Calculated properties

Calculations on Ti3AlC2 [P63/mmc] with HSE06 (remark: the same as without the splitting, since it is a metal in HSE06) yield a highest phonon frequency as q → 0 including the nonanalytic term of 694 cm^-1. With DD-r2SCANH with spin-orbit coupling, we obtain for wurtzite CdS (geometry optimized at the r²SCAN+rVV10 level) a calculated band-gap energy of 2.74 eV. As measured, it has a band gap of 2.4 eV (greenockite). With PBEsol, we obtain for rock-salt AgCl [Fm-3m] a formation enthalpy of -0.42 eV per atom. Experiment gives it a formation enthalpy of -127 kJ/mol (298.15 K). Calculations on sinoite (Si2ON2) with revPBE yield a calculated band-gap energy of 4.93 eV. Calculations on monoclinic RbAuCl4 [#15] (geometry optimized at the r²SCAN+rVV10 level) with B3LYP yield a calculated lowest direct bandgap of 3.51 eV. With HSE06, we obtain for antifluorite Mg2Si a low-frequency dielectric constant of 20.4. Experimentally, it has a static permittivity of 20. With PBE0, we obtain for tetragonal WB a formation enthalpy of -0.39 eV per atom. Experiment gives it a formation enthalpy of -63 kJ/mol (α, tetragonal Bg α-MoB-type, 298 K). With r2SCAN+D4, we obtain for Ca3WO6 [P21/c] a cell volume per atom of 12.7 Å³/atom. Measurements on it find a volume of 12.91 Å³/atom (diffraction). Calculations on monoclinic LaVI5O16 [#14] with PBE+U yield a net magnetic moment μ of 0.04 μB per atom. Calculations on hexagonal BaTiSi3O9 [#188] with revTPSS yield a formation enthalpy of -2.99 eV per atom. With AM05, we obtain for high-temperature Ru2Ge3 a calculated band-gap energy of 0.32 eV. Experimentally, it has a band gap of 0.34 eV (tetragonal high-temperature phase, high-temperature phase, gap derived from resistivity, resistivity vs temperature). Calculations on rock-salt MgO with HSE06 yield a calculated band-gap energy of 6.56 eV. In the lab, MgO (Fm-3m) shows a band gap of 7.8 eV. Calculations on half-Heusler ZrNiSn [#216] with BEEF-vdW yield a bulk modulus B of 117 GPa. Calculations on Ni3Sn-type LaAl3 [P63/mmc] with BLYP yield a lattice parameter a of 6.851 angstrom and a lattice parameter c of 4.655 angstrom. Experiment gives it a = 6.667, c = 4.616 Å (Ni3Sn type, X-ray powder diffraction). Calculations on NiSO4·H2O [C2/c] with HSE06 yield a spin magnetic moment of Ni of 1.75 μ_B. With rVV10, we obtain for Li2In2GeSe6 [Cc] a cell volume per atom of 26.7 Å³/atom. In experiments on it, the volume is 25.68 Å³/atom (296 K, diffraction). Calculations on antifluorite K2Te (geometry optimized at the r²SCAN+rVV10 level) with B3LYP yield a calculated band-gap energy of 3.38 eV. Calculations on zinc-blende ZnS with r2SCAN yield a longitudinal sound velocity of 5.53 km s⁻¹, a transverse sound speed cT of 2.94 km s⁻¹ and a θD of 359 K. Experimentally, it has a longitudinal speed of sound of 5.38 km/s (sphalerite), a transverse speed of sound of 2.56 km/s (sphalerite) and a Debye temperature of 315 K (zincblende). With r2SCAN+D4, we obtain for tetragonal NdAlGe [#109] a longitudinal sound velocity of 5.19 km s⁻¹, a transverse sound speed cT of 3.13 km s⁻¹ and a θD of 366 K. With TASK, we obtain for rock-salt RbBr [#225] (geometry optimized at the r²SCAN+rVV10 level) a calculated lowest direct bandgap of 7.68 eV. Experiment gives RbBr (Fm-3m) a band gap of 7.7 eV (single crystal). With optB86b-vdW, we obtain for triclinic Tl4Ta2S11 [#2] a lattice parameter a of 7.757 angstrom, a length of lattice vector b of 8.852 angstrom, a lattice parameter c of 13.279 angstrom, a lattice angle α of 72.94 °, a crystallographic angle β of 88.66 ° and a lattice angle γ of 85.93 °. Calculations on calcite-type CoCO3 with r2SCANh yield a bulk modulus B of 138 GPa. In experiments on it, the bulk modulus is 125 GPa (calcite structure, powder, 300 K, high-pressure energy-dispersive XRD). Calculations on orthorhombic NaBaP3O9 [#19] with r2SCAN+D4 yield a cell volume per atom of 13.8 Å³/atom. In the lab, it shows a volume of 14.02 Å³/atom (diffraction). With PBE+U, we obtain for rock-salt VO a longitudinal sound velocity of 7.28 km s⁻¹, a transverse sound speed cT of 4.17 km s⁻¹ and a θD of 618 K. When it is measured, the Debye temperature is 614 K.